First-principles data

rutile-type ZrO2 (P42/mnm)
functional: HSE
magnetic moment: 0.0 μB per atom

CuLi3O3 (P42/mnm)
functional: r2SCAN+rVV10
bulk modulus: 88 GPa

Ga2Pt2Ba5O5 (P4/mmm)
functional: r²SCAN
density: 7.56 g/cm³
energy above competing phases: 34 meV/atom
cohesive energy: 5.10 eV/atom
states at Fermi level: 0.11 per eV per atom

AuGd3O6 (P-1), (110)-oriented surface
functional: r²SCAN
ionization energy: 5.9 eV

Sn2Cd3Ni6 (C2/m)
functional: r²SCAN
formation energy: 0.0 eV per atom

Cd3TeSeS (P3m1)
functional: HSE
calculated band gap: 0.9 eV

Al8GaAu3 (R3m)
functional: r²SCAN
bulk modulus: 100 GPa

PtGeSe (P213)
functional: r²SCAN
density: 10.34 g/cm³
energy above competing phases: 21 meV/atom
cohesive energy: 4.62 eV/atom
observed: PtGeSe (Pca21): density 10.57 g/cm³ (X-ray density)

MnHgTeO6 (P312)
functional: HSE
calculated least direct gap: 3.05 eV

Co6GeB2 (Immm)
functional: r²SCAN
bulk modulus: 225 GPa

OsErHoB6 (Pbam), (010)-oriented surface
functional: LDA
surface energy: 3.1 J/m²

MgScReN4 (R3)
functional: r²SCAN
volume: 15 Å³ per atom

Si7B5C7 (Cm)
functional: r²SCAN
bulk modulus: 210 GPa

FeBaO3 (I4/mmm)
functional: HSE
remark: the magnetic order is undecided
largest atomic moment: 3.29 μB
magnetisation: 0.76 T
lead of parallel spins over the best other order: 1 meV per magnetic atom
observed: FeBaO3 (cubic perovskite, Pm-3m): saturation moment per atom 0.7 μB (powder, in a saturating field, magnetisation)

Zr5Cs4O12 (P63/mmc)
functional: r2SCAN+rVV10
magnetic moment: 0.0 μB per atom

TaZrBa2O6 (Fm-3m)
functional: r²SCAN
magnetic moment: 0.0 μB per atom